Calculated properties

Crystal & Space group & Case & experiment & Functional & Remark & Result \\
\hline
Sr$_4$Ga$_2$PN & No. 38 & - & - & PBE & - & electronic DOS in a window of about ±0.2 eV centered on the Fermi energy 0.493 states/eV per atom \\
Mg$_5$Zn$_2$O$_7$ & No. 12 & - & - & PBEsol & - & a-axis lattice constant 9.471 angstrom; b lattice parameter 4.227 angstrom; c-axis lattice parameter 6.679 angstrom; mass density 4.569 g/cc; mean nearest-neighbor separation 2.100 angstrom; conventional unit-cell parameter β 98.06 deg \\
Sn$_2$Ge$_2$Se$_3$Te & No. 6 & +0.8% uniaxial strain along [010] & - & rev-vdW-DF2 & - & a-axis lattice constant 4.613 angstrom; b lattice parameter 4.119 angstrom; c-axis lattice parameter 11.36 angstrom; mass density 5.750 g/cc; mean nearest-neighbor separation 2.709 angstrom; distance from tin to the closest atom in its first coordination shell 2.793 angstrom \\
TaWN$_2$ & No. 25 & +1% biaxial strain in the (010) plane & - & PBE & - & electronic DOS in a window of about ±0.2 eV centered on the Fermi energy 0.412 states/eV per atom; average band velocity magnitude at E$_F$ 4.896 10⁵ m/s; ΔE vs. the undeformed cell 4.900 meV per atom; mean in-plane stress (negative in compression) 7.366 GPa \\
B2 CoAl & No. 221 & - & a = 2.854 Å (β), density 6.14 g/cm³ (B2, from lattice parameters) & PBEsol & - & a-axis lattice constant 2.822 angstrom; mass density 6.345 g/cc; mean nearest-neighbor separation 2.444 angstrom \\
stishovite (SiO$_2$) & - & +4.5% uniaxial strain along [110] & unstrained SiO2 (P42/mnm): optical gap 8.75 eV (single crystal, 290 K, optical absorption threshold) & PBE & - & calculated E$_g$^dir 4.990 eV \\
CoNiCu$_2$ & No. 65 & - & - & PBE & - & enthalpy of formation 0.13 eV atom⁻¹ \\
Mn$_4$InAlB$_4$ & No. 65 & - & - & PET-OMat-S (machine-learned potential) & doubtful: it relaxed to a cell whose proportions differ from the given one's by over 8% & arithmetic mean of the Voigt and Reuss shear moduli 90.68 GPa; VRH-averaged elastic modulus E 234.2 GPa; Voigt-Reuss-Hill Poisson ratio ν$_{VRH}$ 0.291; longitudinal sound velocity v$_l$ (polycrystalline) 6.719 km/s; transverse wave speed c$_T$ in a polycrystalline solid 3.645 km/s; θ$_D$^el 564.9 K \\
BaSrTi$_2$O$_6$ & No. 6 & +1.6% biaxial strain in the (100) plane & - & MACE-MPA-0 (machine-learned potential) & - & ΔE vs. the undeformed cell 3.443 meV per atom; mean in-plane stress (negative in compression) 2.105 GPa \\
AgSn & No. 59 & - & - & LDA & - & electronic DOS in a window of about ±0.2 eV centered on the Fermi energy 0.399 states/eV per atom; average band velocity magnitude at E$_F$ 9.149 10⁵ m/s \\
TiSiN$_2$O & No. 9 & +1.2% biaxial strain in the (010) plane & - & MACE-MPA-0 (machine-learned potential) & doubtful: it relaxed to a cell whose proportions differ from the given one's by over 8% & V/N 13.7 Å^3/atom \\
FeCoNi2 & Pmm2 & +2.4% biaxial strain in the (100) plane & - & PBEsol & - & a-axis lattice constant 3.374 angstrom; b lattice parameter 3.592 angstrom; c-axis lattice parameter 10.65 angstrom; mass density 8.957 g/cc; mean nearest-neighbor separation 2.442 angstrom; distance from nickel to the closest atom in its first coordination shell 2.444 angstrom \\